Simulation summary

r2SCAN gives CuBeGaSe<sub>3</sub> (space group C222<sub>1</sub>, #20) a volume of 20.2 Å³/atom.
r2SCAN+U gives CrVO4-type GaPO4 (space group Cmcm) a volume of 10.3 Å³/atom. Measurements on GaPO4 (P3121) find a volume of 12.74 Å³/atom (293 K, diffraction).
HSEsol gives Mg2ZnTe3 (space group Cc) a volume of 31.3 Å³/atom.
r2SCAN gives skutterudite Sn<sub>3</sub>Ir<sub>2</sub>Se<sub>3</sub> a volume of 22.9 Å³/atom.
r2SCAN gives Sr<sub>2</sub>BeSi<sub>2</sub>O<sub>7</sub> (space group P-42<sub>1</sub>m, #113) a volume of 12.5 Å³/atom.
r2SCAN predicts that Li<sub>4</sub>Zn<sub>3</sub>In (space group P-4m2, #115) has a volume of 15.4 Å³/atom.
r2SCAN gives BaGdPd<sub>2</sub>P<sub>2</sub> (space group P6<sub>3</sub>/mmc, #194) a volume of 21.8 Å³/atom.
r2SCAN gives orthorhombic TiNiSi a volume of 13.0 Å³/atom. Measurements on TiNiSi (Pnma) find a volume of 13.19 Å³/atom (diffraction).
r2SCAN+rVV10 predicts that NdPdBi2 (space group P4/nmm) has a volume of 26.1 Å³/atom.
r2SCAN gives CuGeAsS (space group R3m, #160) a volume of 20.1 Å³/atom.
HSE06 gives BiSbTe (space group Pnma) a volume of 33.6 Å³/atom.
r2SCAN gives barylite-1O (BaBe<sub>2</sub>Si<sub>2</sub>O<sub>7</sub>) a volume of 11.2 Å³/atom. In the lab, it shows a volume of 11.16 Å³/atom (293 K, diffraction).
r2SCAN+rVV10 predicts that Al4Sb3As (space group I-42m) has a volume of 27.4 Å³/atom.
r2SCAN+rVV10 gives Ag<sub>2</sub>TeSe<sub>2</sub> (space group Cmc2<sub>1</sub>, #36) a volume of 26.6 Å³/atom.
r2SCAN+D4 gives SbSiTe3 (space group R-3) a volume of 32.8 Å³/atom.
HSE06 predicts that KTaO3 (space group Pm-3m) has a volume of 12.7 Å³/atom. In experiments on KTaO3 (Pm-3m), the volume is 12.69 Å³/atom (298 K, diffraction).
r2SCAN gives MgAgAs-type LuNiSb a volume of 20.2 Å³/atom. Experimentally, it has a volume of 20.04 Å³/atom (diffraction).
HSEsol predicts that Zn2SiTe4 (space group I-42m) has a volume of 29.6 Å³/atom.
HSE06 gives ErBiO<sub>3</sub> (space group Pnma, #62) a volume of 14.7 Å³/atom.
r2SCAN predicts that Ca(BrO<sub>3</sub>)<sub>2</sub>·H<sub>2</sub>O (space group P2<sub>1</sub>/c, #14) has a volume of 12.9 Å³/atom.
r2SCAN gives Fe<sub>11</sub>Co<sub>5</sub> (space group P4/mmm, #123) a volume of 11.4 Å³/atom.
r2SCAN predicts that cubic barium zirconate has a volume of 14.9 Å³/atom. In the lab, it shows a volume of 14.73 Å³/atom (diffraction).
HSE06+D3 gives ScSbS<sub>3</sub> (space group P2<sub>1</sub>/m, #11) a volume of 22.0 Å³/atom.
r2SCAN gives Rb2TeO3 (space group C2/m) a volume of 23.4 Å³/atom. As measured, it has a volume of 22.73 Å³/atom (diffraction).